| Compound | Space group | Theory | Result | measured |
|---|---|---|---|---|
| C13H8BrClFNO | P-1 | r2SCAN+rVV10 | V_zz(Cl) 35.3 ×10²¹ V/m²; EFG asymmetry parameter η at the Cl site 0.10; unsigned quadrupole coupling constant (QCC) of Cl 69.8 MHz; max. NQR freq. (Cl) 35.0 MHz; V_zz(F) 27.3 ×10²¹ V/m²; EFG asymmetry parameter η at the F site 0.18 | - |
| Zn(NH3)CO3 | Pna21 | r2SCAN+rVV10 | V_zz(Zn) 4.23 ×10²¹ V/m²; EFG asymmetry parameter η at the Zn site 0.84; unsigned quadrupole coupling constant (QCC) of Zn 12.5 MHz; max. NQR freq. (Zn) 3.39 MHz; V_zz(C) 2.92 ×10²¹ V/m²; EFG asymmetry parameter η at the C site 0.11 | - |
| Y2GaAl2 | C2/m | r²SCAN | V_zz(Ga) 3.12 ×10²¹ V/m²; EFG asymmetry parameter η at the Ga site 0.18; unsigned quadrupole coupling constant (QCC) of Ga 12.9 MHz; max. NQR freq. (Ga) 6.48 MHz | - |
| Hg5Cs2 | C2/m | r²SCAN | V_zz(Cs) 3.47 ×10²¹ V/m²; EFG asymmetry parameter η at the Cs site 0.75; unsigned quadrupole coupling constant (QCC) of Cs 0.288 MHz; max. NQR freq. (Cs) 0.058 MHz | - |
| C2H8Cl2MnN4O2 | Iba2 | r2SCAN+rVV10 | V_zz(Mn) -5.29 ×10²¹ V/m²; EFG asymmetry parameter η at the Mn site 0.07; unsigned quadrupole coupling constant (QCC) of Mn 42.2 MHz; max. NQR freq. (Mn) 12.6 MHz; V_zz(C) 2.78 ×10²¹ V/m²; EFG asymmetry parameter η at the C site 0.13 | - |
| AlZn2ZrHf | Amm2 | r²SCAN | V_zz(Hf) -19.9 ×10²¹ V/m²; EFG asymmetry parameter η at the Hf site 0.12; unsigned quadrupole coupling constant (QCC) of Hf 1620 MHz; max. NQR freq. (Hf) 347 MHz; V_zz(Zr) -7.25 ×10²¹ V/m²; EFG asymmetry parameter η at the Zr site 0.15 | - |
| Ga2V3N | P4132 | r²SCAN | V_zz(V) 5.29 ×10²¹ V/m²; EFG asymmetry parameter η at the V site 0.59; unsigned quadrupole coupling constant (QCC) of V 6.65 MHz; max. NQR freq. (V) 1.37 MHz; V_zz(Ga) -4.11 ×10²¹ V/m²; EFG asymmetry parameter η at the Ga site 0.00 | - |
| WNi4Pd | F-43m | r²SCAN | V_zz(W) 0.00 ×10²¹ V/m²; V_zz(Ni) -3.04 ×10²¹ V/m²; EFG asymmetry parameter η at the Ni site 0.00; unsigned quadrupole coupling constant (QCC) of Ni 11.9 MHz; max. NQR freq. (Ni) 5.94 MHz; V_zz(Pd) 0.00 ×10²¹ V/m² | - |
| CsAcGeS4 | P21/m | r2SCAN+rVV10 | V_zz(Cs) 5.63 ×10²¹ V/m²; EFG asymmetry parameter η at the Cs site 0.71; unsigned quadrupole coupling constant (QCC) of Cs 0.467 MHz; max. NQR freq. (Cs) 0.095 MHz; V_zz(Ac) -18.2 ×10²¹ V/m²; EFG asymmetry parameter η at the Ac site 0.83 | - |
| Pd4Ti2ZrSb4 | Pm | r²SCAN | V_zz(Zr) -4.53 ×10²¹ V/m²; EFG asymmetry parameter η at the Zr site 0.89; unsigned quadrupole coupling constant (QCC) of Zr 19.3 MHz; max. NQR freq. (Zr) 5.19 MHz | - |
| NiPtAu2 | R3m | r²SCAN | V_zz(Ni) -2.30 ×10²¹ V/m²; EFG asymmetry parameter η at the Ni site 0.00; unsigned quadrupole coupling constant (QCC) of Ni 9.02 MHz; max. NQR freq. (Ni) 4.51 MHz | - |
| BaTiO3 | P21/m | r²SCAN | V_zz(Ba) -14.4 ×10²¹ V/m²; EFG asymmetry parameter η at the Ba site 0.25; unsigned quadrupole coupling constant (QCC) of Ba 82.4 MHz; max. NQR freq. (Ba) 41.6 MHz; V_zz(Ti) 3.14 ×10²¹ V/m²; EFG asymmetry parameter η at the Ti site 0.44 | BaTiO3 (P4mm): quadrupole coupling = 2.8 MHz (for Ba, for ¹³⁷Ba, at room temperature) |
| CrMn2F6 | P42/mnm | r2SCAN+U | V_zz(Mn) 3.68 ×10²¹ V/m²; EFG asymmetry parameter η at the Mn site 0.80; unsigned quadrupole coupling constant (QCC) of Mn 29.4 MHz; max. NQR freq. (Mn) 8.02 MHz; V_zz(Cr) 10.7 ×10²¹ V/m²; EFG asymmetry parameter η at the Cr site 0.17 | - |
| TiTl2Si3O9 | P63/m | r²SCAN | V_zz(Tl) 9.45 ×10²¹ V/m²; EFG asymmetry parameter η at the Tl site 0.00; V_zz(Ti) -1.09 ×10²¹ V/m²; EFG asymmetry parameter η at the Ti site 0.00; unsigned quadrupole coupling constant (QCC) of Ti 6.48 MHz; max. NQR freq. (Ti) 1.39 MHz | - |
| C10H8CoN2S2 | C2/c | r2SCAN+rVV10 | V_zz(N) -5.25 ×10²¹ V/m²; EFG asymmetry parameter η at the N site 0.18; unsigned quadrupole coupling constant (QCC) of N 2.60 MHz; max. NQR freq. (N) 2.06 MHz; V_zz(Co) 3.96 ×10²¹ V/m²; EFG asymmetry parameter η at the Co site 0.72 | - |
| La3ScIn2 | Ibam | r²SCAN | V_zz(Sc) 1.85 ×10²¹ V/m²; EFG asymmetry parameter η at the Sc site 0.93; unsigned quadrupole coupling constant (QCC) of Sc 9.85 MHz; max. NQR freq. (Sc) 1.91 MHz; V_zz(In) 1.90 ×10²¹ V/m²; EFG asymmetry parameter η at the In site 0.16 | - |
| RuPd2O6 | P42/mnm | r²SCAN | V_zz(Ru) 9.93 ×10²¹ V/m²; EFG asymmetry parameter η at the Ru site 0.88; unsigned quadrupole coupling constant (QCC) of Ru 110 MHz; max. NQR freq. (Ru) 29.8 MHz | - |
| PuRhInO6 | P-31c | r2SCAN+U | V_zz(In) -1.10 ×10²¹ V/m²; EFG asymmetry parameter η at the In site 0.00; unsigned quadrupole coupling constant (QCC) of In 20.5 MHz; max. NQR freq. (In) 3.41 MHz; V_zz(Rh) -5.00 ×10²¹ V/m²; EFG asymmetry parameter η at the Rh site 0.00 | - |
| TlCsSiTe2S | C2/m | r2SCAN+rVV10 | V_zz(Si) 1.99 ×10²¹ V/m²; EFG asymmetry parameter η at the Si site 0.70; V_zz(S) -12.1 ×10²¹ V/m²; EFG asymmetry parameter η at the S site 0.65; unsigned quadrupole coupling constant (QCC) of S 20.3 MHz; max. NQR freq. (S) 10.8 MHz | - |
| TlLaS2O6 | C2/c | r²SCAN | V_zz(S) -20.3 ×10²¹ V/m²; EFG asymmetry parameter η at the S site 0.12; unsigned quadrupole coupling constant (QCC) of S 34.1 MHz; max. NQR freq. (S) 17.1 MHz | - |
| PbCa2GeCl8 | P2/m | r2SCAN+rVV10 | V_zz(Ca) -0.78 ×10²¹ V/m²; EFG asymmetry parameter η at the Ca site 0.93; unsigned quadrupole coupling constant (QCC) of Ca 0.765 MHz; max. NQR freq. (Ca) 0.149 MHz; V_zz(Pb) 6.70 ×10²¹ V/m²; EFG asymmetry parameter η at the Pb site 0.58 | - |
| LaTlK2Cl6 | P21/c | r2SCAN+rVV10 | V_zz(K) 1.21 ×10²¹ V/m²; EFG asymmetry parameter η at the K site 0.73; unsigned quadrupole coupling constant (QCC) of K 1.77 MHz; max. NQR freq. (K) 0.959 MHz; V_zz(Tl) -4.78 ×10²¹ V/m²; EFG asymmetry parameter η at the Tl site 0.72 | - |
| La2Pt3Zn2 | Cmcm | r²SCAN | V_zz(Zn) -2.11 ×10²¹ V/m²; EFG asymmetry parameter η at the Zn site 0.18; unsigned quadrupole coupling constant (QCC) of Zn 6.23 MHz; max. NQR freq. (Zn) 1.86 MHz | - |
| Mg2ScY | P4/mmm | r²SCAN | V_zz(Mg) -0.07 ×10²¹ V/m²; EFG asymmetry parameter η at the Mg site 0.00; unsigned quadrupole coupling constant (QCC) of Mg 0.327 MHz; max. NQR freq. (Mg) 0.098 MHz | - |
| MnTb7I12 | R-3 | r2SCAN+rVV10 | V_zz(Mn) -0.47 ×10²¹ V/m²; EFG asymmetry parameter η at the Mn site 0.00; unsigned quadrupole coupling constant (QCC) of Mn 3.78 MHz; max. NQR freq. (Mn) 1.13 MHz | - |
| CrTi2Ge2 | P4/mbm | r²SCAN | V_zz(Ti) 1.69 ×10²¹ V/m²; EFG asymmetry parameter η at the Ti site 0.11; unsigned quadrupole coupling constant (QCC) of Ti 10.1 MHz; max. NQR freq. (Ti) 2.16 MHz; V_zz(Cr) -1.46 ×10²¹ V/m²; EFG asymmetry parameter η at the Cr site 0.00 | - |
| MnSc6P2 | P-62m | r²SCAN | V_zz(Mn) 1.18 ×10²¹ V/m²; EFG asymmetry parameter η at the Mn site 0.00; unsigned quadrupole coupling constant (QCC) of Mn 9.45 MHz; max. NQR freq. (Mn) 2.84 MHz; V_zz(P) 1.03 ×10²¹ V/m²; EFG asymmetry parameter η at the P site 0.00 | - |
| TiLa2N3 | C2/c | r²SCAN | V_zz(Ti) -4.54 ×10²¹ V/m²; EFG asymmetry parameter η at the Ti site 0.62; unsigned quadrupole coupling constant (QCC) of Ti 27.1 MHz; max. NQR freq. (Ti) 5.57 MHz | - |
| CdRbAsO4 | P21/m | r²SCAN | V_zz(Rb) -4.96 ×10²¹ V/m²; EFG asymmetry parameter η at the Rb site 0.28; unsigned quadrupole coupling constant (QCC) of Rb 16.0 MHz; max. NQR freq. (Rb) 8.12 MHz; V_zz(Cd) -3.87 ×10²¹ V/m²; EFG asymmetry parameter η at the Cd site 0.22 | - |
| Ga3FeTi2 | P63/mmc | r²SCAN | V_zz(Ga) -7.28 ×10²¹ V/m²; EFG asymmetry parameter η at the Ga site 0.17; unsigned quadrupole coupling constant (QCC) of Ga 30.1 MHz; max. NQR freq. (Ga) 15.1 MHz | - |
| Sr6BiSb2I3 | C2/m | r2SCAN+rVV10 | V_zz(Bi) 13.7 ×10²¹ V/m²; EFG asymmetry parameter η at the Bi site 0.00; unsigned quadrupole coupling constant (QCC) of Bi 140 MHz; max. NQR freq. (Bi) 23.3 MHz; V_zz(Sb) 6.04 ×10²¹ V/m²; EFG asymmetry parameter η at the Sb site 0.00 | - |
| SrCoP2O7 | P21/c | r2SCAN+U | V_zz(Sr) 3.48 ×10²¹ V/m²; EFG asymmetry parameter η at the Sr site 0.84; unsigned quadrupole coupling constant (QCC) of Sr 25.7 MHz; max. NQR freq. (Sr) 4.03 MHz; V_zz(Co) 8.39 ×10²¹ V/m²; EFG asymmetry parameter η at the Co site 0.90 | - |